First-principles data

Experimentally, unstrained InGaZnO4 (phase not stated) has an electronic permittivity of 3.6. InGaZnO4 (space group R3m) (+0.75% uniaxial strain along [1-100]) was studied in r²SCAN, where its wavenumber of the lowest-lying optical phonon at the Brillouin zone centre (negative if imaginary) equals 89.76 1/cm, its average high-frequency dielectric constant equals 4.087 and its static refractive index n(0) averaged over directions equals 2.022.
Within HSE, TiCuPtAl (space group F-43m) is found to have a bulk elastic modulus of 178 GPa.
RuGa2 (space group Fddd) (at 3 GPa) was studied in HSE03, where its computed minimum vertical band gap equals 1.393 eV.
SrS3 (space group P-42_1m) was studied in optB88-vdW, where its computed bandgap energy equals 1.5 eV.
Nb3MoRu2 (space group P4/mmm) was studied in TM (remark: doubtful), where its D(E) averaged from about 0.2 eV below to about 0.2 eV above EF equals 0.758 states/eV per atom.
AsS5F (space group P1) was studied in AFQMC, where its E_coh per atom equals 3.031 eV/atom.
In the lab, unstrained SiO2 (P3221) shows a highest zone-centre phonon of 1157 cm⁻¹ (1.5 K, infrared reflectivity fit). α-quartz SiO2 (+6.75% shear strain between [1-100] and [0001]) was studied in rigid-ion Morse (force field) (remark: without LO-TO splitting), where its highest Γ-point phonon frequency equals 1074 1/cm.
Nb2RuMo4 (space group R3m) was studied in GGA-PBEsol, where its wavenumber of the lowest-lying optical phonon at the Brillouin zone centre (negative if imaginary) equals 155.6 1/cm, its basal-plane ρe-ph at 300 K equals 31.37 μΩ·cm, its c-axis resistivity due to electron-phonon scattering at 300 K equals 27.21 μΩ·cm, its electron-phonon coupling parameter equals 0.589 and its electron MFP at 300 K equals 4.414 nm.